First-principles data

Compound	Space group	Case	expt.	Functional	Remark	Result
HfTi3Si4	P21/m	+1.5% biaxial strain in the (001) plane	-	DFT-PBE	-	lattice constant a 6.748 Å; lattice constant b 3.739 Å; lattice constant c 10.09 Å; density 5.666 g/cm³; mean distance to the nearest neighbour 2.524 Å; shortest distance from Si to its first shell of neighbours 2.401 Å
MgCu4Sn	F-43m	+1.5% uniaxial strain along [110]	-	DFT-PBE	-	energy relative to the unstrained cell 1.306 meV/atom; uniaxial stress, positive in tension 1.969 GPa
Cu<sub>2</sub>CoAl	P3m1, no. 156	-	-	revTPSS	doubtful	net moment 0.0 μB/atom
Ce<sub>2</sub>SnSiO<sub>8</sub>	I-4m2, no. 119	+2% biaxial strain in the (110) plane	-	DFT-PBE	-	lattice constant a 7.154 Å; lattice constant c 6.788 Å; density 5.312 g/cm³; mean distance to the nearest neighbour 1.895 Å; shortest distance from Ce to its first shell of neighbours 2.221 Å; longest distance from Ce to its first shell of neighbours 2.429 Å
W2As3	C2/m	+0.8% uniaxial strain along [100]	-	PET-OMat-S (machine-learned potential)	-	volume 18 Å³/atom
Ti<sub>4</sub>C<sub>3</sub>N	R-3m, no. 166	-	-	DFT-PBEsol	-	energy of formation -1.2 eV/atom
Ir2Al9	P21/c	-3.6% uniaxial strain along [001]	unstrained Ir2Al9 (P21/c): volume 16.23 Å³/atom (diffraction)	PET-OMat-S (machine-learned potential)	-	volume 16 Å³/atom
Sc2InAlN4	Cm	-	-	AM05	-	volume 11 Å³/atom